Calculated properties

| crystal | symmetry | case | method | remark | result | experimental value |
|---|---|---|---|---|---|---|
| Ca4AgAu3Pb8 | I-42m | - | DFT-LDA | - | average DOS within approximately ±0.4 eV of the Fermi level 0.471 states/eV per atom | - |
| orthorhombic Co3Si | Cmcm, no. 63 | - | HSE06 hybrid DFT | - | magnetic moment per atom 1.05 μB per atom | - |
| CaRuRhC2 | I-4m2 | (100) surface, 11.1 Å film | rev-vdW-DF2 | doubtful: it includes the strain energy of another functional's geometry | surface energy σ 1.67 J m⁻² | - |
| cubic PtCuAl | F-43m, no. 216 | - | vdW-DF-cx | - | computed bandgap 0.00 eV | - |
| CsCl-type cobalt monosilicide | - | Au atom occupying a Co lattice site, 3.7% Au | DFT (PBEsol) | - | average DOS within approximately ±0.4 eV of the Fermi level 0.753 states/eV per atom; spin polarisation of the electronic states near the Fermi level -24.55 %; total spin moment m_s of the cell 8.936 μ_B; highest spin magnetic moment among all atomic sites 0.380 μ_B | - |
| rhombohedral Mn2Ni3Ge | R-3m, no. 166 | Ga atom occupying a Ge lattice site, 1 in 4 | PBEsol+DMFT | - | largest persistent d-electron local moment in the paramagnet 3.741 μ_B; largest instantaneous d-shell magnetic moment 3.859 μ_B | - |
| monoclinic Hf7TaC6N2 | Cm, no. 8 | - | GAM | - | average DOS within approximately ±0.4 eV of the Fermi level 0.215 states/eV per atom | - |
| trigonal NiAuAgIn2(11-20) slab | P3m1, no. 156 | 8.8 Å film | HISS | doubtful | average DOS within approximately ±0.2 eV of the Fermi level 0.363 states/eV per atom | - |
| tetragonal CrRuIr6 | P4/mmm, no. 123 | Ag atom occupying an Ir lattice site (site 1 of 2), 1 in 24 | r2SCAN-L | - | average DOS within approximately ±0.4 eV of the Fermi level 0.965 states/eV per atom; spin polarisation of the electronic states near the Fermi level 6.19 %; total spin moment m_s of the cell 7.578 μ_B; highest spin magnetic moment among all atomic sites 2.338 μ_B | - |
| tetragonal Ca4PbTe5(100) slab | I4/mmm, no. 139 | 9.0 Å film | DFT (PBEsol) | - | EA 3.28 eV | - |
| monoclinic ZrSn3S4Se4 | C2/m, no. 12 | - | HSE06 hybrid DFT | - | computed maximum bandgap in the neighbourhood of the Fermi energy 0.819 eV; computed gap between the highest occupied and lowest unoccupied levels 0.819 eV | - |
| tetragonal LaZn2GaGe | P4/nmm, no. 129 | neutral Ge vacancy, 40-atom cell, from the pure elements | BLYP | doubtful: it includes the strain energy of another functional's geometry | E_form 0.45 eV | - |
| monoclinic K2PdCdHgCl8 | Cm, no. 8 | - | EV93 | doubtful | harmonic mean of the directional hole effective masses 7.462 mₑ | - |
| tetragonal TaPd12Sn3 | P4/mmm, no. 123 | Al atom occupying a Sn lattice site (site 2 of 2), 1 in 6 | PET-OMAD-S (machine-learned potential) | - | substitution energy -0.63 eV | - |
| monoclinic tellurium disulfide | C2, no. 5 | 2D form, 1 layer | sX-LDA | - | EA 3.99 eV | - |
| monoclinic B2Al8P2Sb7As | Pm, no. 6 | - | DFT (PBEsol) | - | mean atomic volume 24.5 Å^3/atom | - |
| cubic Ni3Ga7 | Im-3m, no. 229 | neutral Ga vacancy (7-fold site), 40-atom cell, Ga-rich | r2SCAN+rVV10 | - | E_form 2.00 eV | - |
| hexagonal Sc6CrTe2 | P-62m, no. 189 | Se atom occupying a Te lattice site, 1 in 6 | HSE06 hybrid DFT | - | average DOS within approximately ±0.4 eV of the Fermi level 0.548 states/eV per atom | - |
| orthorhombic ditantalum pentoxide | Pmmn, no. 59 | Y atom occupying a Ta lattice site, 12.5% Y | TASK | - | computed maximum bandgap in the neighbourhood of the Fermi energy 2.256 eV; computed gap between the highest occupied and lowest unoccupied levels 0.000 eV | undoped Ta2O5 (phase not stated): band gap 3.9 eV |
| tetragonal Mn5Si(110) slab | P4/mmm, no. 123 | 5.8 Å film | DFT (PBEsol) | doubtful | average DOS within approximately ±0.2 eV of the Fermi level 1.107 states/eV per atom; spin polarisation of the electronic states near the Fermi level 22.84 %; highest spin magnetic moment among all atomic sites 3.550 μ_B | - |
| triclinic SiAsS | P-1, no. 2 | - | HLE17 | - | electron band mass 0.61 mₑ | - |
| rhombohedral Y4Ag2ZnAl(10-10) slab | R-3m, no. 166 | 7.3 Å film | DFT (PBEsol) | - | surface energy σ 1.30 J m⁻² | - |
| triclinic AgAuS2 | P-1, no. 2 | Zn atom occupying an Ag lattice site, 1 in 9 | r2SCAN meta-GGA | - | computed gap between the highest occupied and lowest unoccupied levels 0.000 eV | - |
| Ba6Mg6As5PH6 | P31m | - | r2SCAN meta-GGA | - | electron band mass 0.39 mₑ | - |
| rhombohedral stannic sulfide | R-3m, no. 166 | - | rev-vdW-DF2 | - | computed maximum bandgap in the neighbourhood of the Fermi energy 0.856 eV; computed gap between the highest occupied and lowest unoccupied levels 0.856 eV | SnS2 (2H polytype, hexagonal layered, P-3m1): band gap 2.25 eV (single crystal, 300 K, FTIR optical absorption) |
| monoclinic Ca2Pt2Sn | C2/m, no. 12 | In atom occupying a Sn lattice site, 1 in 6 | DFT (PBEsol) | - | substitution energy 0.35 eV | - |
| CrB-type niobium monoboride | - | Cl atom occupying a B lattice site, 1 in 14 | SCAN+rVV10 | - | average DOS within approximately ±0.4 eV of the Fermi level 0.341 states/eV per atom | - |
| cubic MgLaCuZn | F-43m, no. 216 | - | DFT (PBEsol) | - | elastic constant C44 25.66 GPa; VRH Poisson's ratio 0.320; longitudinal acoustic velocity (polycrystalline average) 4.059 km s⁻¹; transverse wave speed c_T in a polycrystalline solid 2.088 km s⁻¹; Debye temperature derived from elastic moduli 254.9 K | - |
| tetragonal Mg2La4Ir5RhGa8 | I-42m, no. 121 | - | PET-OMAD-S (machine-learned potential) | - | E_f -0.63 eV atom⁻¹ | - |
| orthorhombic ordered Cd0.2Zn0.8O | Imm2, no. 44 | - | HSE06 hybrid DFT | - | a-axis length 3.286 Å; b-axis length 16.59 Å; unit cell dimension c 4.655 Å | - |
| orthorhombic SiSe2 | Ibam | Ir substituting for Si, 1 in 12 | r2SCAN meta-GGA | - | total spin moment m_s of the cell 1 μ_B; highest spin magnetic moment among all atomic sites 0.433 μ_B | - |
| hexagonal WAl5 | P6322, no. 182 | As atom occupying an Al lattice site (site 2 of 3), 1 in 40 | DFT (PBEsol) | doubtful | substitution energy 0.71 eV | - |